Simulation summary

GAM run on sodium nickel oxide (NaNiO2) (P2_1/c), +4.5% [100]/[010] shear strain finished: DOS within ~0.2 eV of E_F = 0.219 states/eV per atom, near-E_F spin polarization = 99.25 %, highest spin moment of any atom = 0.704 μB [observed: unstrained NaNiO2 (monoclinic Jahn-Teller distorted layered structure, C2/m): ordered moment 1 μB (powder, for Ni, neutron diffraction)]
HSE06 run on NiTaAs (P-62m) finished: DOS within ~0.2 eV of E_F = 0.376 states/eV per atom
PBEsol run on Hf3CO2 (I4/mmm), on the lattice of Hf3CN2 finished: DOS within ~0.2 eV of E_F = 0.402 states/eV per atom, Drude plasma energy ħω_p averaged over directions = 7.672 eV, bare in-plane plasma frequency ω_p,ab = 7.599 eV, Drude plasma frequency for light polarized along c = 7.817 eV, ρ_0λ averaged over transport directions = 6.976 10⁻¹⁶ Ω m², (ρλ)_ab = 7.210 10⁻¹⁶ Ω m²
SCAN run on PdSn (P63/mmc) finished: DOS within ~0.2 eV of E_F = 0.445 states/eV per atom, Fermi velocity averaged over the Fermi surface = 8.481 10⁵ m/s